Calculated properties

monoclinic Mg$_{3}$Ga$_{2}$GeO$_{8}$ (Cm), neutral O monovacancy (site 4 of 8), supercell size: 28 atoms by r2SCAN → avg. 1NN radial relaxation around the defect (+ outward, − inward) -0.118 Å, maximum host-atom displacement 0.616 Å
monoclinic Sr$_{2}$ZrTiO$_{6}$ (C2/m), neutral Ti on the Sr site, supercell size: 30 atoms by r2SCAN+rVV10 → theoretical largest energy gap near the Fermi level 2.620 eV, theoretical occupied-unoccupied gap 0.000 eV
tetragonal ZrNbGa(100) surface (I4/mmm), 5.7 Å slab by PBEsol → vacuum work function 3.7 eV
rhombohedral Ge$_{5}$SSe$_{3}$Te (R3m) by PBEsol (remark: doubtful: the gap is so narrow that the bands may be inverted) → hole effective mass (harmonic mean over directions) 0.259 m_0
monoclinic Na$_{4}$Cd$_{4}$P$_{2}$BiSb (Pm) by PBEsol → shear sound speed (polycrystalline) 1.838 km s⁻¹, Debye temperature Θ$_{D}$ from the average sound velocity 210.2 K
Ag2HgGeSe4 (I-42m), (100) surface, 8.8 Å film by HISS+SOC → theoretical band gap 1.2 eV
orthorhombic PtS$_{2}$ (Pbca) by TPSS → theoretical band gap 1.1 eV; vs expt.: PtS2 (P-3m1): band gap = 0.95 eV (layer-type structure)
AgZnGa (P3m1) by r2SCAN+D3(BJ)-ATM → electronic DOS in a window of about ±0.2 eV centered on the Fermi energy 0.299 states/eV per atom, mean Fermi speed 10.71 10⁵ m/s
tetragonal BaAu$_{2}$BiSb(100) surface (P4/nmm), 4.9 Å slab by LDA → electronic DOS in a window of about ±0.2 eV centered on the Fermi energy 0.302 states/eV per atom
melilite-type Sr$_{2}$CuSi$_{2}$O$_{7}$, N dopant on an O site (site 1 of 3), N doping level: 3.57% by HSE06 → theoretical largest energy gap near the Fermi level 2.218 eV, theoretical occupied-unoccupied gap 2.218 eV, M$_{tot}$ per cell 5 Bohr magnetons, largest atomic spin magnetic moment 0.789 Bohr magnetons
trigonal CaCu$_{2}$As$_{2}$(11$\bar{2}$0) surface (P$\bar{3}$m1), 6.0 Å slab by PBEsol → vacuum work function 4.3 eV
trigonal ZrTaCSn(10$\bar{1}$0) surface (P$\bar{3}$m1), 11.4 Å slab by HSE06 → vacuum work function 3.6 eV
trigonal CoSb$_{2}$O$_{6}$ (P$\bar{3}$1m) by r2SCAN (remark: not the ground state) → largest atomic spin magnetic moment 2.739 Bohr magnetons; vs expt.: CoSb2O6 (P42/mnm): ordered moment = 3.3 μB (powder, for Co, neutron diffraction)
rock salt USb(110) surface, 8.6 Å slab by r2SCAN → vacuum work function 3.5 eV
trigonal Ti$_{6}$Pb$_{2}$O (P$\bar{3}$m1) by rMS-RPBEl → electronic DOS in a window of about ±0.4 eV centered on the Fermi energy 0.983 states/eV per atom
tetragonal NbRu$_{3}$Ge$_{2}$(101) surface (P4/mmm), 8.6 Å slab by r2SCAN → vacuum work function 4.4 eV
hexagonal ScZr$_{3}$In$_{3}$ (P6$_{3}$/m) by MS-PBEl (remark: doubtful: it includes the strain energy of another functional's geometry) → heat of formation -0.3 eV atom⁻¹
tetragonal CaRhBi$_{2}$ (P4/nmm), Pb dopant on a Bi site (8-fold site), 1/16 substitution by PBEsol → electronic DOS in a window of about ±0.4 eV centered on the Fermi energy 0.585 states/eV per atom
tetragonal Y$_{2}$Pt$_{9}$Sb (P4/mmm), Ti dopant on an Y site, 1/4 substitution by r2SCAN+SOC → electronic DOS in a window of about ±0.4 eV centered on the Fermi energy 0.433 states/eV per atom
orthorhombic CoNiAs (Pnma), neutral As on the Co site, supercell size: 24 atoms by PBEsol+DMFT → largest screened d-shell local moment in the paramagnetic phase 0.203 Bohr magnetons, largest unscreened (instantaneous) d-shell local moment 1.401 Bohr magnetons
trigonal InAl$_{3}$As$_{2}$Sb$_{2}$ (P3m1), Ge dopant on an As site (next to 4 Al), 1/8 substitution by HSE06 → theoretical largest energy gap near the Fermi level 0.803 eV, theoretical occupied-unoccupied gap 0.000 eV
trigonal LaPdTl (P31m), Pb dopant on a Tl site, 1/9 substitution by r2SCAN → unit-cell edge length a 7.959 Å, c-axis lattice parameter 4.047 Å, average distance from the dopant site to its 12 nearest neighbors 3.294 Å, relative variation of the volume per atom 0.200 %
monoclinic AgH$_{3}$NBr(010) surface (P2$_{1}$/m), 5.9 Å slab by r2SCAN+D3(BJ)-ATM → valence band maximum below the vacuum level 5.4 eV
tetragonal LaBi$_{3}$(100) surface (I4/mmm), 4.7 Å slab by PBEsol → vacuum work function 3.7 eV
orthorhombic Ag$_{2}$ZnSnS$_{2}$Te$_{2}$ (Fmm2) by r2SCAN+rVV10+SOC → theoretical occupied-unoccupied gap 0.000 eV
LiCaAs, slab cut parallel to the (001) plane, thickness ≈ 8 Å, Cd substituted for the outermost Ca by HSE06 → theoretical direct gap E$_{g}$,dir 1.542 eV
cubic TiRh$_{3}$(111) surface (Pm$\bar{3}$m), 13.2 Å slab by MS-PBEl (remark: doubtful: it includes the strain energy of another functional's geometry) → surface energy per unit area 2.4 J m-2
V2MoGe2 (P4/mbm) by TM → heat of formation -0.3 eV atom⁻¹
trigonal Ca$_{2}$MgAg$_{3}$(10$\bar{1}$0) surface (P$\bar{3}$m1), 8.7 Å slab by r2SCAN (remark: doubtful) → electronic DOS in a window of about ±0.2 eV centered on the Fermi energy 0.550 states/eV per atom
B1 AmP(110) surface, 11.9 Å slab by PBEsol → average distance from each atom to its closest neighbor 2.759 Å, extent of the slab's atomic coordinates along the surface normal 9.840 Å, shortest interatomic distance 2.722 Å
Ta3NbMoS10 (Cm), P substituting for S (site 7 of 10), 1 in 30 by HISS (remark: doubtful: the average over energy may be far from the value at the Fermi level itself, and can even change the other way) → electronic DOS in a window of about ±0.4 eV centered on the Fermi energy 0.424 states/eV per atom
orthorhombic TiRhAs (Pnma), Sc dopant on a Ti site, 1/8 substitution by r2SCAN → electronic DOS in a window of about ±0.4 eV centered on the Fermi energy 0.463 states/eV per atom